Calculated properties

Bi₂O₂Te (bismuth oxytelluride) in I4/mmm, tetragonal by PBEsol → bulk elastic modulus 81 GPa
Co₂PCl in P3m1, trigonal by PBEsol → volume per atom 14.0 Å³ per atom
magnesium cadmium zinc telluride MgCd₂ZnTe₄ in Pm, monoclinic, at 6 gigapascals by PBEsol → electron band mass 0.12 m₀
ordered ZnS₀.₅Se₀.₅ in P3m1, trigonal, (0001) in-plane biaxial strain of -1.2% by PBEsol → volume per atom 20.4 Å³ per atom
LaLuSc2O6 in Pm by SevenNet-0+D3(BJ) (machine-learned potential) → lowest zone-centre optic mode frequency (negative when imaginary) 38.96 cm^-1
ordered Sc₀.₅In₀.₅N in R-3m, rhombohedral by PW91 → Voigt–Reuss–Hill shear modulus 103.8 GPa, Young's modulus E in the Hill approximation 260.6 GPa, elastic stiffness constant C11 356.9 GPa, elastic stiffness constant C12 101.1 GPa, elastic stiffness constant C13 87.43 GPa
MnS (manganese monosulfide) in P6₃/mmc, hexagonal by PBEsol → E_f -0.58 eV/atom; vs experiment: MnS (α, Fm-3m): formation enthalpy -49.5 kcal/mol, or -1.07 eV/atom (298 K)
Al₆Sb₅As in Pm, monoclinic by PBEsol → hole effective mass (harmonic mean over directions) 0.174 m₀
TiSSe, sheet by PET-OMat-S (machine-learned potential) → lowest zone-centre optic mode frequency (negative when imaginary) 74.84 cm^-1
Cu2Mn2AsSb in P4mm by LDA (remark: not the ground state; doubtful: it includes the strain energy of another functional's geometry) → E_f 0.13 eV/atom
Al3InP4 in Amm2, +2.25% uniaxial strain along [100] by PET-OMat-S (machine-learned potential) → volume per atom 22.4 Å³ per atom
BaFCl in P4/nmm, tetragonal by optB88-vdW → volume per atom 23.6 Å³ per atom; vs experiment: volume 23.56 Å³/atom (diffraction)